DFT results

| Formula | Space group | lab value | Functional | Remark | Result |
|---|---|---|---|---|---|
| Fm-3m Pt(111) on Im-3m Li(110), fit 4 | - | - | r²SCAN+rVV10 | - | work of separation 3.40 J/m²; shortest distance across 2.48 Å; contact potential 2.55 eV |
| SnSe(010) [Cmcm] contacted by Cr3C(010) | - | - | r²SCAN+rVV10 with HSE06 band edges | this method failed a lab check: a barrier's change between two metals on one substrate | electron barrier -0.216 eV; hole barrier 0.706 eV |
| Rh2O3(001) with a HfS3(001) overlayer | - | - | r²SCAN+rVV10 with HSE06 band edges | - | valence offset (film less substrate) -0.191 eV; conduction offset (film less substrate) -0.816 eV |
| Im-3m Li(100) on P6/mmm SrPd5(10-10), fit 2 | - | - | r²SCAN+rVV10 | - | work of separation 2.92 J/m²; shortest distance across 2.33 Å; contact potential -2.25 eV |
| R-3m Ba3As2O8(01-12) on Fd-3m Si(100), fit 2 | - | - | r²SCAN+rVV10 with HSE06 band edges | - | valence offset (film less substrate) -3.63 eV; conduction offset (film less substrate) 1.52 eV |
| CoSi(100)/Bi12SiO20(100) interface | - | - | r²SCAN+rVV10 | this method failed a lab check: work of separation | work of separation 1.31 J/m² |
| Pt(111)/Cs2O(0001) interface | - | - | r²SCAN+rVV10 | - | shortest distance across 3.41 Å; interface dipole 4.19 eV |
| Pa(101)/NdSe(100) interface | - | - | r²SCAN+rVV10 | - | work of separation 1.72 J/m²; shortest distance across 2.95 Å; contact potential 1.05 eV |
| Ir(100)/KNbO3(100) interface, lattice match 2 | - | - | r²SCAN+rVV10 | - | shortest distance across 2.07 Å; interface dipole 3.24 eV |
| Ge(100)/BeO(11-20) interface, lattice match 2 | - | - | r²SCAN+rVV10 | - | work of separation 0.454 J/m²; shortest distance across 2.24 Å; interface dipole 0.477 eV |
| Au(111)/Nb2GaC(0001) interface, lattice match 2 | - | - | r²SCAN+rVV10 | - | work of separation 3.87 J/m²; shortest distance across 2.69 Å; contact potential 0.614 eV |
| P42/mnm RuO2(100) on P63/mmc AgCoO2(0001) | - | - | r²SCAN+rVV10 | this method failed a lab check: work of separation | work of separation 1.19 J/m² |
| pyrochlore Y2Hf2O7 | Fd-3m | - | DFT-r2SCAN | - | net magnetic moment 0.0 μB/atom |
| LaPd3(100)/AuSn(10-10) interface, lattice match 2 | - | - | r²SCAN+rVV10 | - | work of separation 2.72 J/m²; shortest distance across 2.46 Å; contact potential 0.501 eV |
| I4/mcm KN3(100) on P63/mmc MoTe2(0001) | - | - | r²SCAN+rVV10 with HSE06 band edges | - | valence offset (film less substrate) -1.16 eV; conduction offset (film less substrate) 3.15 eV |
| gamma-YPS | - | Y2Si2O7 (C2/m): volume 12.92 Å³/atom (280 K, diffraction) | DFT-r2SCAN | - | volume 13 Å³/atom |
| P63mc InN(11-20) on F-43m LiAlSi(110) | - | - | r²SCAN+rVV10 with HSE06 band edges | - | valence offset (film less substrate) -1.22 eV; conduction offset (film less substrate) -1.00 eV |
| Sn(100) on LaInO3(100) (orthorhombic perovskite structure) | - | - | r²SCAN+rVV10 | - | spacing 2.05 Å |
| chalcopyrite cadmium tin diphosphide | - | - | derived from HSE06 and from an estimate of the branch point (r²SCAN) | - | shifted height of the branch point above the valence-band top 0.489 eV |
| I41/amd CaCrO4(101) on I4/mmm Ba2SnO4(001) | - | - | r²SCAN+rVV10 with HSE06 band edges | - | valence offset (film less substrate) -1.91 eV; conduction offset (film less substrate) -2.78 eV |
| Hg0.1875Zn0.6875Cd0.125S0.1875Te0.8125/InAs0.5P0.1875Sb0.3125 heterostructure grown on CdSe0.75Te0.25(110) | - | - | HSE06 + SOC | this method failed a lab check: barrier for electrons | electron barrier from the first layer into the second -0.694 eV |
| ZnSnP2(110)/La2Hf2O7(110) interface | - | - | r²SCAN+rVV10 | - | work of separation 0.821 J/m²; shortest distance across 2.03 Å; interface dipole 1.51 eV |
| Ta(110)/Se(10-10) interface | - | - | r²SCAN+rVV10 | - | shortest distance across 2.52 Å; interface dipole -0.0190 eV |
| LaSc0.75Lu0.25O3/KNbO3 heterostructure grown on KNbO3(001) | - | - | a dielectric-dependent hybrid + SOC | this method failed a lab check: barrier for electrons | electron barrier from the first layer into the second -3.38 eV |
| AlAs(110) contacted by YB6(111) | - | - | r²SCAN+rVV10 with HSE06 band edges | this method failed a lab check: a barrier's change between two metals on one substrate | electron barrier 0.751 eV; hole barrier 1.23 eV |
| CuAl2(110)/YB2(10-11) interface | - | - | r²SCAN+rVV10 | - | work of separation 2.41 J/m²; shortest distance across 2.18 Å; contact potential 1.19 eV |
| Cr3C2(001)/Ta3B2(111) interface | - | - | r²SCAN+rVV10 | - | work of separation 5.22 J/m²; shortest distance across 2.14 Å; contact potential 0.339 eV |
| FeMn4Ge3 (0001) | P-31m | - | DFT-r2SCAN | - | work function 4.1 eV |
| GdInO3(10-10) contacted by WN(10-12) | - | - | r²SCAN+rVV10 with HSE06 band edges | this method failed a lab check: a barrier's change between two metals on one substrate; 4f levels left out | electron barrier 0.121 eV; hole barrier 3.42 eV |
| ZnSnP2(110) with a Ge(110) overlayer | - | - | r²SCAN+rVV10 with HSE06 band edges | - | valence offset (film less substrate) 0.908 eV; conduction offset (film less substrate) -0.138 eV |
| I4/mcm Zr2Si(001) on Im-3m W(100), fit 4 | - | - | r²SCAN+rVV10 | - | work of separation 5.53 J/m²; shortest distance across 2.55 Å; contact potential 0.344 eV |
| Rb2Se(111)/Ta3N5(110) interface | - | - | r²SCAN+rVV10 | - | work of separation 0.538 J/m²; shortest distance across 2.81 Å; interface dipole -2.74 eV |